We ran HSEsol on the (001) face of α-cristobalite O2Si (thickness t = 6.9 Å) and found that its E_vac − E_VBM is 9.18 eV. Measurements on O2Si (amorphous) find an ionisation energy of 9.4 eV.
When a 2D form of orthorhombic GeSe (thickness of 3 layers) is calculated with DFT (LDA), the electron affinity (EA) is 3.91 eV. As measured, GeSe (Pnma) has an electron affinity of 4.27 eV (ionisation energy less the band gap).
When GeHfN4Sn2 (No. 8) is calculated with optB88-vdW, the average volume per atom is 16.0 Å^3/atom.
When the (11-20) face of Bi2CaMg2 (No. 164) (thickness t = 9.5 Å) is calculated with DFT-PBE (remark: doubtful: it includes the strain energy of another functional's geometry), the surface energy σ is 0.51 J m-2.
When ordered Hf0.5Ti0.5N (No. 1) is calculated with DFT-r2SCAN, the near-Fermi-level density of states (DOS, window half-width ≈ 0.4 eV) is 0.370 states/eV per atom.
We ran DFT (LDA) on the (111) face of fcc Pd (thickness t = 4.5 Å) and found that its work function is 5.66 eV. Measurements on the (111) surface of Pd (Fm-3m) find a work function of 5.55 eV ((111) face).
We ran DFT (LDA) on TiNbGa2 (Pmmm) and found that its average volume per atom is 15.1 Å^3/atom.
When Ba3Nb2O15Sr2Ta2 (No. 156) is calculated with DFT-PBE (remark: doubtful: it includes the strain energy of another functional's geometry), the formation energy per atom is -2.92 eV/atom.
When the (11-20) face of AlBN2 (No. 156) (thickness t = 4.3 Å) is calculated with LAK, the computed VBM–CBM gap is 2.39 eV.
When a neutral Li vacancy (next to 4 Bi and 4 Li) in cubic Li3Bi (Fm-3m) (32-atom cell) is calculated with DFT-PBE (remark: doubtful: the moment doesn't fit the electron count, so bands are partly filled on this k-mesh), the total spin magnetic moment of the cell is 0.776 μ_B and the largest atomic spin magnetic moment is 0.040 μ_B.
When Si substituting for As (next to 4 Al) in GaAl3P2As2 (Pm) (12.5% Si) is calculated with DFT-r2SCAN, the computed widest gap in the density of states around E_F is 1.336 eV and the computed E_LUMO − E_HOMO is 0.000 eV.
We ran DFT-PBEsol on the neutral zinc vacancy (V_Zn) in cubic Laves phase HfZn2 (24-site supercell) and found that its near-Fermi-level density of states (DOS, window half-width ≈ 0.4 eV) is 0.949 states/eV per atom.